Simulation summary

Rb2LaBiSe4 (P2/m)
functional: evGW0@r²SCAN
computed electronic band gap: 2.8 eV

beta-PtO2 (Pnnm)
functional: DFT-LDA
computed electronic band gap: 0.4 eV
lab value: PtO2 (P-3m1): band gap = 1.3 eV (film, optical)

Hf2PtS4Se2 (C2/m)
functional: DD-RSH-CAM+SOC
computed electronic band gap: 1.2 eV

Mg2Hg2Se3Te (R3m)
functional: N12-SX
computed electronic band gap: 0.8 eV